We ran PBEsol+SOC on the (10-11) surface of Y3Se2 in R-3c (14.2 Å film) and found that its calculated band gap is 0.00 eV.
We ran HSE06 on tetragonal scandium bismuth selenide ScBiSe(110) surface in P4/nmm (thickness t = 5.4 Å) and found that its calculated band gap is 0.00 eV.
When the (11-20) facet of rhombohedral BaPbF6 (barium hexafluoroplumbate) in R-3 (thickness t = 3.7 Å) is calculated with mBEEF, the calculated band gap is 4.23 eV.
When orthorhombic intermetallic La2Pd2ZnSn in Pmc2_1 is calculated with SOGGA, the calculated band gap is 0.00 eV.
When tetragonal intermetallic Mg2Pt2ZnIn in P-4m2 is calculated with MS-PBEl, the calculated band gap is 0.00 eV.
We ran r2SCAN on cubic intermetallic ScZrZn2(110) surface in Fm-3m (thickness t = 4.7 Å) and found that its calculated band gap is 0.00 eV.
When monoclinic Pb3SeTe2 in C2/c is calculated with HSE06, the calculated band gap is 1.02 eV.
As measured, BeGeN2 (Pmc21) has a band gap of 4.9 eV (powder, diffuse reflectance). We ran r2SCAN+SOC on BeGeN2 in I-42d and found that its calculated band gap is 3.79 eV.
We ran optB88-vdW on hexagonal intermetallic Mg4Zn3(0001) surface in P6_3/m (thickness t = 9.2 Å) and found that its calculated band gap is 0.00 eV.
When monoclinic intermetallic Ba2Pt2In in C2/c is calculated with HISS, the calculated band gap is 0.00 eV.
When monoclinic magnesium titanium nitride MgTi5N6(010) surface in C2/m (thickness t = 13.4 Å) is calculated with HSE06, the calculated band gap is 0.00 eV.
We ran HSE06@PBE on a nanosheet of monoclinic ordered W0.75Mo0.25S1.75Se0.25 in Pm (1-layer) and found that its calculated band gap is 2.24 eV.